Simulation summary

bismuth telluride Bi8Te3 in R-3m, no. 166, ε_[0001] = -2%, uniaxial
functional: rev-vdW-DF2
V/N: 35 Å3/atom

Ca2MgSi2Se7 in P-421m
functional: DFT (PBEsol)
V/N: 27 Å3/atom

TiTa2SiC4 in R3m
functional: DFT (PBEsol)
V/N: 10 Å3/atom

C6H8N8O8 in C2/m, no. 12, at 1.5 gigapascals
functional: r2SCAN+D3(BJ)
V/N: 9 Å3/atom
lab value: C6H8N8O8 (C2/m) at ambient pressure: volume 9.69 Å³/atom (294 K, diffraction)

Cs3RbOI2 in Immm, no. 71, +1% (001) biaxial strain
functional: DFT-LDA
V/N: 41 Å3/atom

zinc-blende AlP
functional: GFN1-xTB (tight binding)
V/N: 21 Å3/atom

Zr5Fe intermetallic in C2/m, no. 12
functional: DFT (PBEsol)
V/N: 20 Å3/atom

CdGd3O in R-3m
functional: CHGNet 0.3.0 (machine-learned potential)
V/N: 24 Å3/atom

indium sulfide In2S3 in R-3m, no. 166
functional: rev-vdW-DF2
V/N: 22 Å3/atom
lab value: In2S3 (R-3c): volume 21.83 Å³/atom (diffraction)

Ni4Pd3 in I4/mmm
functional: r2SCAN meta-GGA
V/N: 13 Å3/atom

Sc3PtNi2 intermetallic in P4/mmm, no. 123
functional: OFR2
V/N: 16 Å3/atom

Fe5Ni4Si3 in Imm2
functional: HSE06 hybrid DFT
V/N: 11 Å3/atom